Calculated properties

formula  space group  system  experiment  theory  remark  result
HfTi₃C₄  Pm3̄m, cubic  -  -  PET-OMAD-S (machine-learned potential)  -  isotropic shear modulus μ (Hill approximation) 145.5 GPa; Young's modulus E in the Hill approximation 357.6 GPa; maximum zone-centre phonon frequency ω_max of the modelled cell 659.0 cm-1; mixing energy relative to TiC and HfC in the Fm3̄m structure 54.97 meV per atom; Poisson's ratio from the Hill-averaged bulk and shear moduli 0.229; polycrystalline longitudinal elastic wave velocity v_l 7.551 km s⁻¹
zinc-blende ZnS  F-43m  +3% biaxial strain in the (001) plane  -  LDA  doubtful  average of the two in-plane principal stresses (tension taken as positive) 2.605 GPa
rubidium bromide  Fm3̄m, cubic  using the RbI cell parameters  unstrained RbBr (rocksalt, Fm-3m): bulk modulus 13 GPa (293 K)  PBEsol  -  incompressibility 4 GPa
boron nitride  Fmm2, orthorhombic  -  BN (hexagonal (h-BN), P63/mmc): smallest direct gap 6.4 eV (film, 300 K, photocurrent spectroscopy)  LDA  -  calculated E_g^dir 4.355 eV
BPS4  I-4  -  -  r2SCAN  -  reciprocal of the direction-averaged inverse hole effective mass 0.557 m_e
B2 ruthenium aluminide  Pm3̄m, cubic  -  Poisson's ratio 0.28 (polycrystal, experimental column of Table 8)  r2SCAN  -  stiffness matrix element C44 136.2 GPa; direction-averaged ω_p 8.038 eV; orientationally averaged ρλ figure of merit 5.542 10⁻¹⁶ Ω m²; Poisson's ratio from the Hill-averaged bulk and shear moduli 0.273; polycrystalline longitudinal elastic wave velocity v_l 6.883 km s⁻¹; polycrystalline transverse sound velocity 3.846 km s⁻¹
HfNiSi  F4̄3m, cubic  -  -  r2SCAN  -  reciprocal of the direction-averaged inverse hole effective mass 0.626 m_e; isotropic shear modulus μ (Hill approximation) 97.71 GPa; Young's modulus E in the Hill approximation 245.3 GPa; stiffness matrix element C11 297.7 GPa; stiffness matrix element C12 101.9 GPa
CaGaO  P4/nmm, tetragonal  -  -  r2SCAN  -  volume per atom 16.5 Å^3/atom